Calculated properties

At the PBEsol level, a neutral vanadium monovacancy in K2MnV2O7 (space group P-421m) (24-site supercell, all Δμ = 0 relative to the elemental phases) shows an E_f of 9.9 eV. At the PBEsol level, NaLi3ScNbN4 (space group Pm) shows an average distance between Li and its 7 nearest neighbours of 2.412 Å and an average distance between Na and its 7 nearest neighbours of 2.484 Å. According to LDA, substitutional Zn on the Al site (next to 1 Al and 3 S) in ordered AlSe0.5S0.5 (space group P-6m2) (1 in every 16 substituted) (remark: doubtful: it includes the strain energy of another functional's geometry) has a substitutional energy of 1.1 eV. According to HSE06, a neutral Si vacancy (site 6 of 12) in GeSi3 (space group P3m1) (48-atom cell) (remark: doubtful: the moment doesn't fit the electron count, so bands are partly filled on this k-mesh) has a calculated gap between the highest occupied and lowest unoccupied levels of 0.000 eV, a total magnetization of the cell of 0.507 μ_B and a maximum local spin moment of 0.107 μ_B. At the PBEsol level, AlAs (space group Cmc21) (under -1% of biaxial strain in the (10-10) plane) shows an a of 3.971 Å, a cell parameter along the b axis of 6.995 Å and a unit-cell edge length c of 6.527 Å. At the PBE level, substitutional N on the O site (site 2 of 2) in ordered Ge0.5Si0.5O2 (space group C2221) (6.25% N-doped) (remark: doubtful) shows a maximum local spin moment of 0.560 μ_B. Experimentally, Ta2O5 (Amm2) has a band gap of 4.0 eV (powder, diffuse reflectance). At the PBE0@PBE level, Ta2O5 (space group Cmmm) shows a calculated electronic band gap of 4.6 eV. According to MS2, the (10-11) surface of hexagonal-diamond Ge (space group P63/mmc) (17.1 Å film, hydrogen-capped) has a calculated direct gap Eg,dir of 0.622 eV. According to PET-OMat-S (machine-learned potential), ordered Ge0.7Si0.3 (space group Imm2) has a Debye characteristic temperature from elastic data of 387.9 K. At the PBE0 level, substitutional In on the Zn site in KZnP (space group P63/mmc) (biaxial ε∥ = -1% on (0001), doping level 1/8) shows a calculated largest eigenvalue gap in the neighborhood of the Fermi level of 1.266 eV and a calculated gap between the highest occupied and lowest unoccupied levels of 0.000 eV. According to PBE, K2Pb2PSb (space group P3m1) has an a of 4.436 Å, a unit-cell edge length c of 12.72 Å, a calculated density of 4.944 g cm⁻³, a mean distance to the closest neighbouring atom of 3.063 Å and a shortest interatomic distance of 2.839 Å. According to PBEsol, Sr substituting for La (next to 3 Au and 4 Pt) in La2PtAu (space group Amm2) (25% Sr) has an a of 4.721 Å, a cell parameter along the b axis of 3.988 Å, a unit-cell edge length c of 10.89 Å, a ⟨d⟩ from the doped site to its 7 NNs of 3.142 Å and a ΔV/V (per-atom volumes) of 0.950 %. At the PBE level, ordered Na0.5K0.5H (space group P4/mmm) shows an elastic tensor component C44 of 13.88 GPa, a Poisson's ratio νH in the Hill approximation of 0.194, a polycrystalline longitudinal sound velocity of 5.005 km/s, an isotropic aggregate VS of 3.084 km/s and a Debye characteristic temperature from elastic data of 378.8 K. At the LDA level, the (110) surface of FeRu (space group P4/mmm) (5.4 Å film) (remark: doubtful: it includes the strain energy of another functional's geometry) shows a specific surface energy of 3.7 J/m^2. As measured, SnS2 (P-3m1) has an ionisation energy of 6.44 eV (single crystal, 300 K, slight surface contamination, possible band bending, XPS). According to r²SCAN+rVV10, a sheet of 4H-SnS2 (thickness of 2 layers) has an ionization potential (IP) of 7.0 eV. According to r2SCAN, rhombohedral perovskite LaCoO3(11-20) surface (t_film = 8.1 Å) has an ionization potential (IP) of 5.3 eV. At the PBE level, a neutral Mg vacancy in MgCu2O4 (space group C2/c) (28-atom cell) shows a total magnetization of the cell of 2 μ_B and a maximum local spin moment of 0.231 μ_B. At the PET-MAD-S 1.6 (machine-learned potential) level, ordered Mg3Sb1.5As0.5 (space group Cm) shows a mean atomic volume of 25 Å^3/atom. According to PBE, CuGaTe2(11-20) surface (space group R-3m) (t_film = 8.1 Å) has a density of states within about 0.2 eV of the Fermi energy of 0.454 states/eV per atom. According to PBE, BaEuO2 (space group P4/mmm) has a net spin moment of 1.7 μB per atom. As measured, In (I4/mmm) has a mean surface energy of 0.674 J/m² (high temperature, near melting point). According to PW91, In(001) surface (space group I4/mmm) (t_film = 9.1 Å) (remark: doubtful: it includes the strain energy of another functional's geometry) has a specific surface energy of 0.4 J/m^2. According to LDA, substitutional Ge on the Si site (next to 3 Co, 1 Ni and 6 Si) in Co2NiSi6 (space group P-3m1) (4.17% Ge-doped) has a density of states within about 0.4 eV of the Fermi energy of 0.230 states/eV per atom. At the PBE level, CaSO4(110) surface (space group F-43m) (t_film = 6.0 Å) shows a conduction band minimum below the vacuum level of 2.3 eV. At the PBEsol level, MgFeF4(010) surface (space group Cmmm) (t_film = 6.8 Å) shows a mean distance to the closest neighbouring atom of 1.959 Å, a slab thickness d between the centres of the outermost atoms of 6.565 Å and a shortest interatomic distance of 1.917 Å.